compound & symmetry & case & method & result & measured \\
\hline
Ir2PtNiSi4 & Pm & -0.8% biaxial strain in the (100) plane & DFT (PBE) & lattice constant a 5.402 Å; b-axis lattice constant 3.491 Å; c-axis lattice parameter 6.001 Å; density ρ 11.01 g/cc; mean nearest-neighbour distance 2.388 Å; shortest center-to-vertex distance in the Ir coordination polyhedron 2.379 Å & - \\
antimony telluride & - & free-standing 2D crystal, uniaxially strained in-plane by +2%, normal to a shortest lattice vector & DFT-LDA & lattice constant a 4.181 Å; b-axis lattice constant 10.57 Å; mean nearest-neighbour distance 2.893 Å; thickness d from the bottommost to the topmost atom 6.345 Å; shortest center-to-vertex distance in the Sb coordination polyhedron 2.829 Å; maximum distance from Sb to its first-shell neighbors 3.290 Å & - \\
Pb$_3$HgSnS$_5$ & I4mm & - & DFT (PBEsol) & lattice constant a 4.122 Å; c-axis lattice parameter 28.70 Å; density ρ 7.502 g/cc; mean nearest-neighbour distance 2.755 Å; shortest center-to-vertex distance in the S coordination polyhedron 2.629 Å; maximum distance from S to its first-shell neighbors 3.102 Å & - \\
W$_3$MoS$_8$ & P-6m2 & biaxial ε$_∥$ = +3%, (0001) plane & PBE+D3(BJ) & lattice constant a 3.246 Å; c-axis lattice parameter 23.99 Å; density ρ 6.856 g/cc; mean nearest-neighbour distance 2.426 Å; shortest center-to-vertex distance in the Mo coordination polyhedron 2.422 Å; maximum distance from Mo to its first-shell neighbors 2.422 Å & - \\
δ-MoN & P63mc & -3% uniaxial strain along [0001] & DFT (PBEsol) & lattice constant a 5.746 Å; c-axis lattice parameter 5.454 Å; density ρ 9.366 g/cc; mean nearest-neighbour distance 2.120 Å; shortest center-to-vertex distance in the Mo coordination polyhedron 2.107 Å; maximum distance from Mo to its first-shell neighbors 2.182 Å & unstrained MoN (hexagonal, P63mc): a = 5.725, c = 5.608 Å (superstructure cell with doubled axes); unstrained MoN (phase not stated): density 9180 kg/m³ \\
HfTa3C2N2 & P3m1 & -2.4% uniaxial strain along [0001] & DFT (PBE) & lattice constant a 3.107 Å; c-axis lattice parameter 11.09 Å; density ρ 13.85 g/cc; mean nearest-neighbour distance 2.256 Å; shortest center-to-vertex distance in the C coordination polyhedron 2.223 Å; maximum distance from C to its first-shell neighbors 2.294 Å & - \\
Ni3Ag3In2 & R3m & at 3 GPa & r2SCAN meta-GGA & lattice constant a 4.392 Å; c-axis lattice parameter 21.74 Å; density ρ 10.00 g/cc; mean nearest-neighbour distance 2.582 Å; mean bond length between the Ag site and its 8 nearest neighbours 2.743 Å & - \\
Si3C & P-4m2 & +1.2% biaxial strain in the (001) plane & r2SCAN meta-GGA & lattice constant a 3.469 Å; c-axis lattice parameter 4.962 Å; density ρ 2.678 g/cc; mean nearest-neighbour distance 2.074 Å; shortest center-to-vertex distance in the Si coordination polyhedron 2.008 Å; maximum distance from Si to its first-shell neighbors 2.273 Å & - \\
Au3InBi & P2/m & - & DFT (PBEsol) & lattice constant a 6.015 Å; b-axis lattice constant 4.758 Å; c-axis lattice parameter 7.800 Å; density ρ 13.62 g/cc; mean nearest-neighbour distance 2.785 Å; β angle of the conventional unit cell 91.80 degrees & - \\
TaNb3N4 & P-6m2 & - & DFT (PBEsol) & lattice constant a 2.955 Å; c-axis lattice parameter 11.04 Å; density ρ 10.26 g/cc; mean nearest-neighbour distance 2.191 Å; shortest center-to-vertex distance in the N coordination polyhedron 2.190 Å; maximum distance from N to its first-shell neighbors 2.202 Å & - \\
TaNbCN & P3m1 & uniaxially strained by -0.5% along [1-100] & DFT (PBE) & lattice constant a 2.996 Å; c-axis lattice parameter 5.751 Å; density ρ 11.10 g/cc; mean nearest-neighbour distance 2.242 Å; shortest center-to-vertex distance in the C coordination polyhedron 2.237 Å; maximum distance from C to its first-shell neighbors 2.245 Å & - \\
MgPd3 & Cmmm & -1.2% uniaxial strain along [001] & DFT (PBE) & lattice constant a 5.728 Å; b-axis lattice constant 7.462 Å; c-axis lattice parameter 2.912 Å; density ρ 9.167 g/cc; mean nearest-neighbour distance 2.766 Å; shortest center-to-vertex distance in the Mg coordination polyhedron 2.766 Å & - \\
TiCrC2 & R-3m & - & DFT (PBEsol) & lattice constant a 2.929 Å; c-axis lattice parameter 14.42 Å; density ρ 5.758 g/cc; mean nearest-neighbour distance 2.057 Å; shortest center-to-vertex distance in the C coordination polyhedron 2.038 Å; maximum distance from C to its first-shell neighbors 2.113 Å & - \\
TaVS$_5$ & I4mm & - & DFT (PBEsol) & lattice constant a 6.259 Å; c-axis lattice parameter 11.09 Å; density ρ 2.998 g/cc; mean nearest-neighbour distance 2.215 Å; shortest center-to-vertex distance in the V coordination polyhedron 2.165 Å; maximum distance from V to its first-shell neighbors 2.231 Å & - \\
Ti$_2$Sn & P6$_3$/mmc & biaxial ε$_∥$ = +1%, (0001) plane & DFT (PBEsol) & lattice constant a 4.738 Å; c-axis lattice parameter 5.548 Å; density ρ 6.603 g/cc; mean nearest-neighbour distance 2.748 Å; shortest center-to-vertex distance in the Ti coordination polyhedron 2.736 Å; maximum distance from Ti to its first-shell neighbors 3.067 Å & unstrained Ti2Sn (hP6, P63/mmc): a = 4.65 Å \\
tetragonal ordered Ba$_{0.5}$Sr$_{0.5}$HfO$_3$ & P4/mmm & under uniaxial strain of -1% in the [001] direction & r2SCAN meta-GGA & lattice constant a 4.142 Å; c-axis lattice parameter 8.186 Å; density ρ 8.014 g/cc; mean nearest-neighbour distance 2.223 Å; shortest center-to-vertex distance in the Hf coordination polyhedron 2.021 Å; maximum distance from Hf to its first-shell neighbors 2.072 Å & - \\
WReS$_2$Te$_2$ & P-6m2 & pressurized to 1 GPa & rev-vdW-DF2 & lattice constant a 3.391 Å; c-axis lattice parameter 12.74 Å; density ρ 9.018 g/cc; mean nearest-neighbour distance 2.566 Å; mean bond length between the W site and its 6 nearest neighbours 2.714 Å & - \\
Li$_2$TaSbO$_6$ & R3 & - & DFT (PBEsol) & lattice constant a 5.141 Å; c-axis lattice parameter 13.69 Å; density ρ 6.560 g/cc; mean nearest-neighbour distance 1.968 Å; shortest center-to-vertex distance in the Li coordination polyhedron 1.982 Å; maximum distance from Li to its first-shell neighbors 2.008 Å & - \\
ZrTi$_3$O$_8$ & P-4m2 & biaxial ε$_∥$ = -3.6%, (110) plane & r2SCAN meta-GGA & lattice constant a 3.854 Å; c-axis lattice parameter 9.537 Å; density ρ 4.265 g/cc; mean nearest-neighbour distance 1.951 Å; shortest center-to-vertex distance in the Ti coordination polyhedron 1.935 Å; maximum distance from Ti to its first-shell neighbors 1.960 Å & - \\
zinc metastannate & C2/m & uniaxially strained by -1% along [010] & DFT (PBEsol) & lattice constant a 12.93 Å; b-axis lattice constant 3.208 Å; c-axis lattice parameter 6.073 Å; density ρ 6.306 g/cc; mean nearest-neighbour distance 1.959 Å; shortest center-to-vertex distance in the O coordination polyhedron 1.911 Å & - \\
K4ZnP2 & R-3m & +1% biaxial strain in the (0001) plane & DFT (PBEsol) & lattice constant a 5.633 Å; c-axis lattice parameter 25.83 Å; density ρ 1.991 g/cc; mean nearest-neighbour distance 2.814 Å; shortest center-to-vertex distance in the K coordination polyhedron 3.196 Å; maximum distance from K to its first-shell neighbors 3.912 Å & unstrained K4ZnP2 (R-3m): a = 5.664, c = 26.101 Å (diffraction) \\
Ta$_2$W$_3$Ge$_2$Si$_8$ & Fmm2 & biaxial ε$_∥$ = +1%, (001) plane & r2SCAN meta-GGA & lattice constant a 4.655 Å; b-axis lattice constant 23.27 Å; c-axis lattice parameter 7.965 Å; density ρ 9.881 g/cc; mean nearest-neighbour distance 2.635 Å; shortest center-to-vertex distance in the Ta coordination polyhedron 2.657 Å & - \\
In$_2$TeS & R-3m & - & r2SCAN meta-GGA & lattice constant a 4.204 Å; c-axis lattice parameter 20.53 Å; density ρ 6.170 g/cc; mean nearest-neighbour distance 2.924 Å & - \\
HfTa$_2$NbN$_4$ & Cmmm & pressurized to 6 GPa & DFT (PBE) & lattice constant a 6.245 Å; b-axis lattice constant 8.832 Å; c-axis lattice parameter 3.130 Å; density ρ 13.26 g/cc; mean nearest-neighbour distance 2.202 Å; shortest center-to-vertex distance in the Nb coordination polyhedron 2.220 Å & - \\
TiSn3S4Se4 & P3m1 & -1.5% biaxial strain in the (0001) plane & PBE+D3(BJ) & lattice constant a 3.628 Å; c-axis lattice parameter 23.92 Å; density ρ 5.165 g/cc; mean nearest-neighbour distance 2.588 Å; shortest center-to-vertex distance in the Se coordination polyhedron 2.604 Å; maximum distance from Se to its first-shell neighbors 2.676 Å & - \\
lead selenite & P2$_1$/m & - & rev-vdW-DF2 & lattice constant a 4.522 Å; b-axis lattice constant 5.563 Å; c-axis lattice parameter 6.615 Å; density ρ 6.960 g/cc; mean nearest-neighbour distance 1.892 Å; β angle of the conventional unit cell 106.6 degrees & a = 4.544, b = 5.514, c = 6.634 Å (single crystal, single-crystal X-ray diffraction, on the paper's own axes), density 7 g/cm³ (monoclinic, 298 K) \\
Ge2STe & Pm & - & DFT (PBE) & lattice constant a 4.383 Å; b-axis lattice constant 4.003 Å; c-axis lattice parameter 6.082 Å; density ρ 4.769 g/cc; mean nearest-neighbour distance 2.558 Å; β angle of the conventional unit cell 95.69 degrees & - \\
W$_2$S$_3$Se & Cm & pressurized to 1 GPa & PBE+D3(BJ) & lattice constant a 12.27 Å; b-axis lattice constant 3.180 Å; c-axis lattice parameter 5.503 Å; density ρ 8.489 g/cc; mean nearest-neighbour distance 2.424 Å; shortest center-to-vertex distance in the W coordination polyhedron 2.400 Å & - \\
HfZrN$_2$ & Pmmn & biaxial ε$_∥$ = -1%, (001) plane & r2SCAN meta-GGA & lattice constant a 3.128 Å; b-axis lattice constant 5.394 Å; c-axis lattice parameter 5.507 Å; density ρ 10.64 g/cc; mean nearest-neighbour distance 2.249 Å; shortest center-to-vertex distance in the Hf coordination polyhedron 2.238 Å & - \\
LaZn$_5$ & P6/mmm & - & DFT (PBEsol) & lattice constant a 5.359 Å; c-axis lattice parameter 4.202 Å; density ρ 7.401 g/cc; mean nearest-neighbour distance 2.690 Å & a = 5.416, c = 4.217 Å (D2d) \\
DyFe6Ge6 & Cmcm & - & DFT (PBE) & lattice constant a 8.167 Å; b-axis lattice constant 17.69 Å; c-axis lattice parameter 5.112 Å & a = 8.119, b = 17.67, c = 5.119 Å (single crystal, 250 K, single-crystal X-ray diffraction, on the paper's own axes) \\
Ga$_5$As$_3$Sb$_2$ & R3m & - & DFT (PBE) & lattice constant a 4.201 Å; c-axis lattice parameter 51.47 Å; density ρ 5.173 g/cc; mean nearest-neighbour distance 2.526 Å; shortest center-to-vertex distance in the As coordination polyhedron 2.484 Å; maximum distance from As to its first-shell neighbors 2.548 Å & - \\